DFT results

1T-HfSe2 (P-3m1) / hybrid DFT (HSE06) / calculated smallest direct gap 2.152 eV; vs experiment: smallest direct gap = 2.02 eV (1T, reflectivity)
La₂Se₂HI (Pmm2) / GW (G0W0@PBE) / calculated smallest direct gap 1.115 eV
GaInY₂O₆ (P6̄m2), -1% uniaxial strain along [1-100] / HSE06@PBE / calculated smallest direct gap 4.199 eV
Sc2InAl3N6 (Cm), -3% biaxial strain in the (001) plane / DFT (r2SCAN) / calculated smallest direct gap 2.373 eV